zircon-type neodymium orthovanadate
functional: PBE+U
remark: the highest of several in any direction
LO phonon at Γ: 916 cm⁻¹

rock-salt AgCl (space group Fm-3m)
functional: r²SCAN
formation energy: -0.6 eV/atom
measured: formation enthalpy = -30.36 kcal/mol (NaCl type, 298 K)

rhombohedral indium trihydroxide (space group No. 148), at the r²SCAN equilibrium geometry
functional: an optimally tuned hybrid with spin-orbit coupling
calculated least direct gap: 6.25 eV
measured: In(OH)3 (Im-3): band gap = 5.15 eV

NaTl-type LiIn
functional: HSE
bulk modulus: 40 GPa
measured: bulk modulus = 39 GPa (NaTl type)

FeB-type HfSi (space group Pnma)
functional: rVV10
lattice constant a: 6.928 Å
lattice constant b: 3.798 Å
lattice constant c: 5.267 Å
measured: a = 6.889, b = 3.772, c = 5.223 Å (diffraction, on the paper's own axes)

rutile manganous fluoride (space group No. 136)
functional: BLYP
remark: the highest of several in any direction
LO phonon at Γ: 440 cm⁻¹

δ-niobium(III) nitride
functional: r²SCANh
isotropic shear modulus: 137 GPa
isotropic Young's modulus: 362 GPa
isotropic Poisson's ratio: 0.321
elastic constant C11: 715 GPa
elastic constant C12: 148 GPa
elastic constant C13: 148 GPa
measured: shear modulus = 165 GPa (Voigt average of elastic constants measured by neutron scattering), Young's modulus = 360 GPa (cubic, 298 K), Poisson's ratio = 0.26 (sound velocity), C11 = 608 GPa (295 K, neutron scattering), C12 = 134 GPa (295 K, neutron scattering)

GaV4S8 (space group F-43m)
functional: optB88-vdW
formation energy: -1.0 eV/atom

HgCl2 (space group Pnma)
functional: LDA
volume: 24 Å³/atom
measured: volume = 27.37 Å³/atom (diffraction)

CuMnO2 (space group C2/m)
functional: revPBE
formation energy: -1.1 eV/atom

wurtzite-stannite Cu2CdGeS4 (space group Pmn21), on the r2SCAN structure
functional: PBE0
calculated band gap: 2.3 eV
measured: band gap = 2.0 eV (wurtz-stannite, 300 K, average or recommended value)

LaOBr (space group P4/nmm), on the r2SCAN structure
functional: DD-r²SCANH with spin-orbit coupling
calculated least direct gap: 6.07 eV
measured: band gap = 5.35 eV (powder, diffuse reflectance)

Ba4B11O20F (space group Cmc21), on the r2SCAN structure
functional: HLE17
calculated least direct gap: 6.47 eV

L12 NbRh<sub>3</sub>
functional: vdW-DF2
elastic constant C33: 318 GPa
elastic constant C44: 140 GPa
elastic constant C66: 140 GPa

hexagonal lanthanum oxysulphide
functional: r²SCAN+D3
lattice constant a: 4.045 Å
lattice constant c: 6.935 Å
measured: a = 4.045 Å (hexagonal)

trigonal CaMg<sub>2</sub>Bi<sub>2</sub> (space group No. 164)
functional: revTPSS
volume: 30 Å³/atom
measured: volume = 29.76 Å³/atom (diffraction)